First-principles data

Task: estimate the PBEsol result for AsCuSiZr (P4/nmm).
Answer: bulk modulus K 140 GPa

Q: What does r²SCAN+rVV10 give for FeAl15Sb12As4 (R3m)?
A: The bulk modulus K is 61 GPa.

Q: What does r2SCAN give for pentatungsten trisilicide (W5Si3) (I4/mcm)?
A: The bulk modulus K is 288 GPa.

Task: estimate the r²SCAN+rVV10 result for orthorhombic bismuth metasilicate (Cmc21).
Answer: bulk modulus K 87 GPa
Experimentally, Bi2SiO5 (monoclinic ferroelectric, Cc) has a bulk modulus of 69 GPa (300 K, high-pressure synchrotron powder XRD).

Q: What does r2SCAN give for Hf5MnSb2 (I4/mcm)?
A: The bulk modulus K is 121 GPa.

Q: What does r²SCAN+rVV10 give for AuBi4Dy2 (P-4m2)?
A: The bulk modulus K is 69 GPa.

Q: What does r2SCAN give for Gd2RuCd (Fm-3m)?
A: The bulk modulus K is 81 GPa.

Q: What does r²SCAN+rVV10 give for Cd15Hg8PtS8Se16 (P1)?
A: The bulk modulus K is 55 GPa.

Task: estimate the r²SCAN+U result for Li12Fe4SbO3(HPO4)3(PO4)4(OH) (P1).
Answer: bulk modulus K 72 GPa

Task: estimate the r2SCAN result for B3O9ScSr3 (R-3).
Answer: bulk modulus K 88 GPa

Task: estimate the r2SCAN result for Y2GaS (Cmcm).
Answer: bulk modulus K 84 GPa

Q: What does r2SCAN give for Al8Cu4Nd (I4/mmm)?
A: The bulk modulus K is 111 GPa.

Q: What does r2SCAN give for ErSiTi (P4/nmm)?
A: The bulk modulus K is 99 GPa.

Q: What does r2SCAN give for Cu9NO11Si2 (P1)?
A: The bulk modulus K is 75 GPa.

Q: What does r2SCAN give for ErTiSb (I4/mmm)?
A: The bulk modulus K is 82 GPa.

Task: estimate the r²SCAN+rVV10 result for Sc5Se7 (C2/m).
Answer: bulk modulus K 78 GPa

Task: estimate the r²SCAN+rVV10 result for BaNbO6PrSr (P21).
Answer: bulk modulus K 136 GPa

Task: estimate the r²SCAN+rVV10 result for Sn4Ti7 (C2/m).
Answer: bulk modulus K 106 GPa

Task: estimate the r2SCAN result for La3TeS2 (P-3m1).
Answer: bulk modulus K 73 GPa

Q: What does r2SCAN give for COTi3 (C2/c)?
A: The bulk modulus K is 187 GPa.

Task: estimate the r²SCAN+rVV10 result for V2AlN (P63/mmc).
Answer: bulk modulus K 172 GPa

Q: What does r²SCAN+D4 give for BiS6Sc3 (P21/m)?
A: The bulk modulus K is 78 GPa.

Task: estimate the r2SCAN result for Co3MnSi4 (R3).
Answer: bulk modulus K 229 GPa

Q: What does r2SCAN give for TiAl3-type Pd3V?
A: The bulk modulus K is 185 GPa.
When Pd3V (alloy, Fm-3m) is measured, the bulk modulus is 179.7 GPa (ultrasonic sound velocities at 10 MHz).

Task: estimate the r2SCAN result for CrTe2Tl (P-3m1).
Answer: bulk modulus K 41 GPa

Q: What does r²SCAN+U give for monoclinic ferric arsenate?
A: The bulk modulus K is 82 GPa.

Task: estimate the r2SCAN result for TaAlB4 (P6/mmm).
Answer: bulk modulus K 239 GPa

Q: What does r²SCAN+rVV10 give for CaPb3Se4 (Cmmm)?
A: The bulk modulus K is 54 GPa.

Q: What does r2SCAN give for Dy3Ni4Si4 (Immm)?
A: The bulk modulus K is 132 GPa.

Task: estimate the PBEsol result for Ba3Cd3Pd (Imm2).
Answer: bulk modulus K 26 GPa

Q: What does r²SCAN+rVV10 give for Hf2Se3S3 (Pm)?
A: The bulk modulus K is 39 GPa.

Task: estimate the r2SCAN result for Al2CuNb (P4/mmm).
Answer: bulk modulus K 148 GPa